Computed values

| Compound | Space group | Case | Method | Remark | Result | lab value |
|---|---|---|---|---|---|---|
| AlInPSb | Cm | - | DFT (PBEsol) | doubtful | static ε<sub>r</sub> 14.6 | - |
| HgTe | P4<sub>2</sub>/mnm | - | PBEsol+D3(BJ) | - | V/N 35.2 Å^3/atom | HgTe (F-43m): volume = 33.70 Å³/atom (diffraction) |
| KNaSnSr | F-43m | - | PET-OMat-S (machine-learned potential) | - | lowest q = 0 optical phonon frequency ν<sub>opt</sub> (minus sign if imaginary) 80.24 cm-1 | - |
| Hg<sub>2</sub>Pb<sub>2</sub>SeTe<sub>3</sub> | R-3m | - | r2SCAN+rVV10 | doubtful | DOS within ~0.2 eV of E<sub>F</sub> 0.216 states/eV per atom | - |
| PtGaAgZn | P4mm | - | AM05 | - | V/N 15.5 Å^3/atom | - |
| Ag<sub>2</sub>Se<sub>2</sub>Sr | P-3m1 | - | optB88-vdW | - | lowest q = 0 optical phonon frequency ν<sub>opt</sub> (minus sign if imaginary) 57.32 cm-1 | - |
| MgS<sub>2</sub>Se<sub>2</sub>Zn<sub>3</sub> | Cmm2 | - | DFT (PBEsol) | - | lowest q = 0 optical phonon frequency ν<sub>opt</sub> (minus sign if imaginary) 72.90 cm-1; mean clamped-ion dielectric constant 6.105; static refractive index n(0) averaged over directions 2.471 | - |
| wurtzite InAs | P63mc | - | DFT (r2SCAN) | - | lowest q = 0 optical phonon frequency ν<sub>opt</sub> (minus sign if imaginary) 42.02 cm-1 | - |
| AuMoTi<sub>2</sub> | P4/mmm | - | AM05 | - | formation enthalpy -0.36 eV atom⁻¹ | - |
| Al<sub>2</sub>NP | P3m1 | (11-20) plane strained biaxially by +1.6% | mBJ | doubtful: the gap is so narrow that the bands may be crossed or inverted | theoretical minimum direct band gap 0.088 eV | - |
| orthorhombic GeNi | - | -2% [001] uniaxial strain | PET-OMAD-S (machine-learned potential) | - | energy relative to the unstrained structure 1.737 meV/atom; uniaxial stress (tension positive) -2.062 GPa | - |
| Cu<sub>2</sub>S<sub>3</sub>SeSiSr | P1 | - | DFT (r2SCAN) | - | lowest q = 0 optical phonon frequency ν<sub>opt</sub> (minus sign if imaginary) 45.16 cm-1; mean clamped-ion dielectric constant 5.982; static refractive index n(0) averaged over directions 2.446 | - |
| CaMo<sub>2</sub>O<sub>4</sub> | I4<sub>1</sub>/amd | - | LAK | - | magnetic moment per atom 0.00 Bohr magnetons per atom | - |
| AlGa<sub>2</sub>NP<sub>2</sub> | P3m1 | - | PET-OMAD-S+D3(BJ) (machine-learned potential) | - | G<sub>H</sub> 46.23 GPa; VRH-averaged elastic modulus E 120.6 GPa; C11 161.3 GPa; C12 66.77 GPa; C13 65.28 GPa; C33 211.5 GPa | - |
| Rb2La2SSe3 | P3m1 | on the lattice of Cs2La2SSe3 | hybrid DFT (HSE06) | - | theoretical minimum direct band gap 3.491 eV | - |
| Mg<sub>2</sub>O<sub>4</sub>Si | Fddd | - | hybrid DFT (HSE06) | - | theoretical electronic band gap 6.00 eV | Mg2O4Si (forsterite, Pnma): band gap = 8.7 eV (300 K, normal-incidence specular reflectance) |
| Rb2LaBiTe2S2 | P2/m | - | CAM-B3LYP | - | V/N 36.1 Å^3/atom | - |
| Ge<sub>3</sub>SnZr<sub>8</sub> | I4mm | - | PET-OMat-S (machine-learned potential) | - | bulk modulus K 111 GPa | - |
| CGe<sub>5</sub>Sn<sub>2</sub> | R3m | - | HSE03 | - | theoretical electronic band gap 0.00 eV | - |
| Pb<sub>2</sub>S<sub>3</sub>Sn<sub>2</sub>Te | Amm2 | - | DFT (LDA) | without LO-TO splitting | highest Γ-point phonon frequency 256 cm-1 | - |
| Cu<sub>2</sub>O<sub>5</sub>Sr<sub>3</sub> | Immm | - | HISS | - | DOS within ~0.4 eV of E<sub>F</sub> 0.146 states/eV per atom | - |
| Sn3AsO4F3 | R3 | - | r2SCAN+rVV10 | - | hole effective mass (harmonic mean over directions) 3.168 m0 | - |
| monoclinic AlNbO<sub>4</sub> | C2/m | - | DFT (PBEsol) | - | V/N 11.7 Å^3/atom | - |
| BrSbSr<sub>2</sub> | P4/mmm | - | hybrid DFT (HSE06) | doubtful: it includes the strain energy of another functional's geometry | formation enthalpy -1.61 eV atom⁻¹ | - |